Calculated properties

At the HISS level, a sheet of RhPCl2 [P3m1] (3-layer-thick film) shows a calculated Eg (direct) of 2.655 eV. At the HSE06 level, the Cu2ZnI4 (101) surface [I-42m] (15.9-Å-thick slab) shows a calculated Eg (direct) of 3.292 eV. When Cu2ZnI4 (I-42m) is measured, the band gap is 3.1 eV (film, optical absorption).